Simulation summary

With M06-SX, we obtain for CdGaPSe (R3m) a calculated E$_{g}$ of 1.61 eV. Calculations on Sc$_{2}$Te (P6$_{3}$mc) with PBEsol yield a volume of 25.3 Å³ per atom. With PET-OMat-S (machine-learned potential), we obtain for Al8P5As3 (Amm2) a softest optical mode frequency at q = 0 (negative if unstable) of 77.28 cm⁻¹. Calculations on spinel trinickel tetraselenide (under biaxial strain of +1.5% in the (001) plane) with LDA yield a density of states N(E) averaged over approximately E$_{F}$ ± 0.4 eV of 0.667 states/eV per atom. With RPA@r2SCAN, we obtain for KTaO3 (Pm-3m) (started as Pm-3m) an E$_{form}$ of -2.88 eV atom⁻¹. Experimentally, it has a formation enthalpy of -1408 kJ/mol (perovskite, powder, calorimetry). With rigid-ion Morse (force field), we obtain for SrMgO$_{2}$ (Cmcm) a softest optical mode frequency at q = 0 (negative if unstable) of -56.96 cm⁻¹. Calculations on Rh$_{5}$Ni (Cmmm) (at the lattice parameters of Rh$_{5}$Pt) with r2SCAN yield an incompressibility of 200 GPa. With evGW0@r2SCAN, we obtain for Ba3ZrTi2O9 (Amm2) (+0.5% biaxial strain in the (001) plane) a calculated minimum vertical band gap of 3.980 eV. Calculations on Mg$_{2}$Ag$_{3}$PdAl$_{4}$ (P1) (uniaxial strain ∥ [100]: +1.6%) with PET-MAD-S 1.6 (machine-learned potential) (remark: doubtful) yield an energy relative to the unstrained structure of 1.392 meV per atom and a uniaxial stress (tension positive) of 1.602 GPa. Calculations on LaSiO (R$\bar{3}$m) with PBEsol+D3 yield an E$_{form}$ of -2.21 eV atom⁻¹. Calculations on AgSbF6 (Fm-3m) with HSE06 (remark: doubtful: it includes the strain energy of another functional's geometry) yield an E$_{form}$ of -2.14 eV atom⁻¹. With r2SCAN+D3(BJ), we obtain for C12H12Se4 (C2/m) (at 4.5 GPa) a m$_{e}$* of 0.80 m₀. Calculations on Sc$_{3}$GaSe$_{3}$S$_{3}$ (R3) with MACE-MPA-0 (machine-learned potential) yield an isotropic shear modulus μ (Hill approximation) of 26.66 GPa, a VRH-averaged elastic modulus E of 70.58 GPa, a C$_{11}$ of 103.1 GPa, a C$_{12}$ of 50.77 GPa, a C$_{13}$ of 46.37 GPa and a C$_{33}$ of 107.6 GPa. With GLLB-SC, we obtain for Si3C4 (C2/m) (+1.5% shear strain between [100] and [010]) a calculated E$_{g}$ of 1.26 eV. With r2SCAN, we obtain for Au$_{3}$Ag$_{4}$Ni$_{2}$In$_{3}$ (P3m1) a density of states N(E) averaged over approximately E$_{F}$ ± 0.4 eV of 0.470 states/eV per atom. Calculations on CuAg$_{3}$Al$_{3}$ (R3m) with r2SCAN yield a crystallographic density D$_{x}$ of 7.045 g/cm3, a mean nearest-neighbour distance of 2.697 Å, an a-axis lattice constant of 2.874 Å, a length of lattice vector c of 46.26 Å and an average distance from the Cu site to its 12 nearest neighbors of 2.755 Å.